Simulation summary

Compound; Space group; System; measured; Method; Remark; Result
CdIn2HfO6; P-6m2, #187; -; -; SevenNet-l3i5 (machine-learned potential); -; "elastic constant C44 38.25 GPa; Poisson's ratio (Hill average) 0.430"
CuAu-ordered GaAs0.5Sb0.5; -; -; -; SevenNet-l3i5 (machine-learned potential); -; "elastic constant C44 27.72 GPa; Poisson's ratio (Hill average) 0.292; Vickers hardness (empirical estimate) 3.528 GPa; longitudinal speed of sound in a polycrystal 3.895 km/s; transverse speed of sound in a polycrystal 2.111 km/s; elastic Debye temperature 234.9 K"
CoAgAl2; P3m1, #156; -; -; EAM (force field); doubtful: it relaxed to a cell whose proportions differ from the given one's by over 8%; elastic constant C44 29.80 GPa
ordered MgSn0.5Si0.5O3; R3, #146; -; -; rigid-ion Morse (force field); -; "elastic constant C44 51.58 GPa; Poisson's ratio (Hill average) 0.302; longitudinal speed of sound in a polycrystal 7.477 km/s; transverse speed of sound in a polycrystal 3.980 km/s; elastic Debye temperature 608.1 K"
CuGaAl; R-3m; -; -; PET-OMat-S (machine-learned potential); -; elastic constant C44 21.45 GPa
Hg2Zn2S3Se; P3m1; -; -; Stillinger-Weber (force field); -; "elastic constant C44 27.07 GPa; Poisson's ratio (Hill average) 0.329; longitudinal speed of sound in a polycrystal 4.258 km/s; transverse speed of sound in a polycrystal 2.151 km/s; elastic Debye temperature 251.5 K"
AgSbI4; P3m1, #156; -; -; DFT-LDA; -; "elastic constant C44 8.84 GPa; Poisson's ratio (Hill average) 0.401"
Ca2TiSiO6; P4/mmm, #123; -; -; rigid-ion Morse (force field); -; elastic constant C44 151.5 GPa
Sr2NbSnO6; P4/mmm; -; -; MACE-MPA-0 (machine-learned potential); -; "elastic constant C44 59.09 GPa; Poisson's ratio (Hill average) 0.269; longitudinal speed of sound in a polycrystal 6.289 km/s; transverse speed of sound in a polycrystal 3.534 km/s; elastic Debye temperature 487.0 K"
ordered MgZr0.5Ti0.5S3; R3, #146; -; -; PET-OMAD-S (machine-learned potential); -; "elastic constant C44 31.60 GPa; Poisson's ratio (Hill average) 0.320; longitudinal speed of sound in a polycrystal 6.004 km/s; transverse speed of sound in a polycrystal 3.088 km/s; elastic Debye temperature 381.5 K"
InBPSb; R3m; -; -; PET-OMAD-S (machine-learned potential); -; "elastic constant C44 33.88 GPa; Poisson's ratio (Hill average) 0.258; Vickers hardness (empirical estimate) 6.434 GPa; longitudinal speed of sound in a polycrystal 4.927 km/s; transverse speed of sound in a polycrystal 2.812 km/s; elastic Debye temperature 334.9 K"
In4Ga3As7; R3m, #160; -; -; SevenNet-l3i5+D3(BJ) (machine-learned potential); -; "elastic constant C44 21.76 GPa; Poisson's ratio (Hill average) 0.313; Vickers hardness (empirical estimate) 3.697 GPa; longitudinal speed of sound in a polycrystal 4.078 km/s; transverse speed of sound in a polycrystal 2.127 km/s; elastic Debye temperature 238.7 K"
elemental sulfur (S); P3_121, #152; -; S (amorphous, glassy): Poisson's ratio 0.379 (273 K); PET-OMat-S (machine-learned potential); -; "elastic constant C44 0.78 GPa; Poisson's ratio (Hill average) 0.224"
Co7Si4; P-6m2, #187; -; -; MACE-MPA-0 (machine-learned potential); -; "elastic constant C44 59.23 GPa; Poisson's ratio (Hill average) 0.347; longitudinal speed of sound in a polycrystal 6.730 km/s; transverse speed of sound in a polycrystal 3.259 km/s; elastic Debye temperature 484.0 K"
Co3Cu4Al; P3m1, #156; -; -; EAM (force field); -; elastic constant C44 30.80 GPa
HgAgO; F-43m, #216; -; -; DFT (PBE); -; "elastic constant C44 3.57 GPa; Poisson's ratio (Hill average) 0.445; longitudinal speed of sound in a polycrystal 2.996 km/s; transverse speed of sound in a polycrystal 0.944 km/s; elastic Debye temperature 123.9 K"
GaAlB2N4; P3m1; -; -; PET-MAD-S 1.6 (machine-learned potential); -; elastic constant C44 126.5 GPa
ordered PtIn1.5Ga0.5; P-4m2, #115; -; -; MACE-MPA-0 (machine-learned potential); -; "elastic constant C44 22.91 GPa; Poisson's ratio (Hill average) 0.379; longitudinal speed of sound in a polycrystal 3.325 km/s; transverse speed of sound in a polycrystal 1.467 km/s; elastic Debye temperature 176.9 K"
AlB2P2Sb; P3m1; -; -; MACE-MPA-0 (machine-learned potential); -; "elastic constant C44 34.33 GPa; Poisson's ratio (Hill average) 0.322; Vickers hardness (empirical estimate) 5.454 GPa; longitudinal speed of sound in a polycrystal 6.007 km/s; transverse speed of sound in a polycrystal 3.080 km/s; elastic Debye temperature 400.4 K"
ZnSiO3; R32; -; -; rigid-ion Morse (force field); -; elastic constant C44 44.15 GPa
Nb2MnCoSb2; R3m, #160; -; -; SevenNet-0 (machine-learned potential); -; "elastic constant C44 46.84 GPa; Poisson's ratio (Hill average) 0.399; longitudinal speed of sound in a polycrystal 4.826 km/s; transverse speed of sound in a polycrystal 1.977 km/s; elastic Debye temperature 254.7 K"
Sn6BiAs3; R-3m; -; -; PET-OMat-S (machine-learned potential); -; elastic constant C44 4.49 GPa
Hg2SeS; P-4m2; on the lattice of Cd2SeS; -; PET-MAD-S 1.6+D3(BJ) (machine-learned potential); -; "elastic constant C44 15.81 GPa; Poisson's ratio (Hill average) 0.422; longitudinal speed of sound in a polycrystal 3.058 km/s; transverse speed of sound in a polycrystal 1.123 km/s; elastic Debye temperature 127.2 K"
Fe; Fm-3m; -; "Fe (Im-3m): Poisson's ratio 0.29 (polycrystal, 295 K), longitudinal speed of sound 5950 m/s (298 K, electrolytic iron), transverse speed of sound 3240 m/s (293 K); Fe (phase not stated): Debye temperature 470 K (low-temperature limit, approximate)"; DFT (PBE); doubtful; "elastic constant C44 246.9 GPa; Poisson's ratio (Hill average) 0.245; longitudinal speed of sound in a polycrystal 7.591 km/s; transverse speed of sound in a polycrystal 4.414 km/s; elastic Debye temperature 669.9 K"